Calculated properties

Task: estimate the r²SCAN result for CuAg7 [P4/mmm] (-1% biaxial strain in the (110) plane).
Answer: computed band gap 0.00 eV

Q: What does r²SCAN give for Mn4Co3Ni [Amm2] (on the lattice of Ti4Co3Ni)?
A: The computed band gap is 0.00 eV.

Task: estimate the HSE06@PBE result for AlBN2 [P3m1].
Answer: computed band gap 5.63 eV

Task: estimate the DD-r²SCANH result for Li3TaO4 (trilithium tantalate) [Pmn21].
Answer: computed band gap 8.73 eV
As measured, Li3TaO4 (alloy, Fm-3m) has a band gap of 4.65 eV.

Task: estimate the r²SCAN result for rhombohedral MoLu6O12.
Answer: computed band gap 2.19 eV

Task: estimate the HSE06 result for HgCdBeSe3 [P3m1] (+1% biaxial strain in the (0001) plane).
Answer: computed band gap 1.24 eV

Q: What does HISS give for Fe2WCSn [P4/mmm] (+2% biaxial strain in the (001) plane)?
A: The computed band gap is 0.00 eV.

Q: What does HSE06 give for Np3Tl [Pm-3m]?
A: The computed band gap is 0.00 eV.